SrLaAgSTe$_2$ (Cmcm), (010) surface, film 7.2 angstroms in thickness
functional: r2SCAN
ionization energy: 4.33 eV

TaPt$_2$Se$_3$Te$_3$ (Cm), (010) surface, film 3.8 angstroms in thickness
functional: SOGGA
remark: doubtful: it includes the strain energy of another functional's geometry
surface energy: 0.40 J/m2

LiBeN (P2$_1$/c), (001) surface, film 11.8 angstroms in thickness
functional: PBEsol+D3(BJ)
electron affinity: 3.44 eV

Ca5As4P4 (C2/m), neutral Ca vacancy (site 2 of 3), 26-atom cell
functional: HISS
theoretical widest gap near the Fermi level: 0.955 eV
net spin moment of the cell: 2 μB
largest spin moment on one atom: 0.260 μB

BaCaZn (I4mm)
functional: PET-OMAD-S (machine-learned potential)
remark: without LO-TO splitting
highest zone-center phonon frequency: 142 cm-1

ZrTi$_2$N$_3$ (P$\bar{3}$m1), $\mathrm{O_{N}}$ defect (site 4 of 4), sublattice concentration 1/24
functional: LDA
remark: doubtful: it includes the strain energy of another functional's geometry
substitution energy: -1.45 eV

cubic Laves phase TiCo$_2$, $\mathrm{Ta_{Co}}$ defect, sublattice concentration 1/16
functional: PBEsol
substitution energy: 0.75 eV

TiCo$_4$Au (F$\bar{4}$3m), $\mathrm{Cu_{Au}}$ defect, sublattice concentration 1/4
functional: r2SCAN
remark: doubtful: two programs disagree under PBEsol
net spin moment of the cell: 22.61 μB

Al$_2$MoO$_6$ (P4$_2$/mnm), (001) surface, film 12.9 angstroms in thickness
functional: r2SCAN
surface energy: 1.56 J/m2

VSCl (C2/m), sheet, 2 layers
functional: optPBE-vdW
ionization energy: 5.48 eV

La$_3$Al$_2$Ga$_2$ (Immm)
functional: r2SCAN
transverse speed of sound in a polycrystal: 2.433 km/s
elastic Debye temperature: 267.2 K

Ga$_3$PAsSb (Cmc2$_1$)
functional: SevenNet-0 (machine-learned potential)
elastic Debye temperature: 243.7 K

BaCaAu2As2 (P-3m1), (11-20) surface, 8.9 Å film
functional: optB88-vdW
remark: doubtful: it includes the strain energy of another functional's geometry
surface energy: 0.85 J/m2

magnesium molybdate (Cmcm), $\mathrm{O_{i}}^{0}$ defect, 36-atom host supercell
functional: LDA
theoretical widest gap near the Fermi level: 3.181 eV
theoretical gap between filled and empty levels: 3.181 eV
experiment: MgMoO4 (C2/m): optical gap = 4.97 eV (the energy at which the edge's Urbach tails converge, from 100 to 500 K, by optical absorption, on a single crystal)

SrScCuSSe$_2$ (Cmcm), (110) surface, film 11.2 angstroms in thickness
functional: r2SCAN
mean distance to the nearest neighbour: 2.478 Å
distance between the film's outermost nuclei: 10.52 Å
shortest distance between two atoms: 2.229 Å

Nb$_2$Ir$_6$Al$_3$Si (I4mm)
functional: r2SCAN
density: 14.21 g/cm³
mean distance to the nearest neighbour: 2.580 Å
lattice constant a: 4.103 Å
lattice constant c: 20.11 Å
mean distance from Al to its 8 nearest neighbours: 2.567 Å
mean distance from Si to its 8 nearest neighbours: 2.538 Å

SrMg$_2$WN$_4$ (Pmn2$_1$), $\mathrm{V_{N}}^{0}$ defect (3-fold site), 32-atom supercell, referenced to the pure elements
functional: HSE06
remark: doubtful: it includes the strain energy of another functional's geometry
formation energy: 3.65 eV

LaPt4Zn2Al (R-3m), (10-10) surface, 6.2 Å film
functional: r2SCAN
density of states within about 0.2 eV of the Fermi level: 0.406 states/eV per atom

Ti2CuAl4 (R3m), (11-20) surface, 4.2 Å film
functional: HSE06
remark: doubtful: it includes the strain energy of another functional's geometry
surface energy: 1.40 J/m2

tetradymite-type Bi$_2$Te$_2$Se, $\mathrm{Re_{Bi}}$ defect, sublattice concentration 1/14
functional: r²SCAN+rVV10
lattice constant a: 4.294 Å
lattice constant c: 30.57 Å
mean distance from the doped site to its 6 nearest neighbours: 2.672 Å
change in volume per atom: -1.852 %

V$_{11}$Fe (Immm), (001) surface, film 6.2 angstroms in thickness
functional: HISS
density of states within about 0.2 eV of the Fermi level: 0.800 states/eV per atom

Li6FeCl8 (Fm-3m)
functional: r2SCAN
remark: doubtful: the average over energy may be far from the value at the Fermi level itself, and can even change the other way
density of states within about 0.4 eV of the Fermi level: 0.280 states/eV per atom

Ti₂Ni₂AlBi(110) slab (#122), 4.1 Å thick film
functional: PBEsol
mean distance to the nearest neighbour: 2.349 Å
distance between the film's outermost nuclei: 2.934 Å
shortest distance between two atoms: 2.246 Å

HfNi$_6$Ga$_6$ (C2/m), $\mathrm{Zn_{Ga}}$ defect (site 3 of 3), sublattice concentration 1/12
functional: HSE06
density of states within about 0.4 eV of the Fermi level: 0.388 states/eV per atom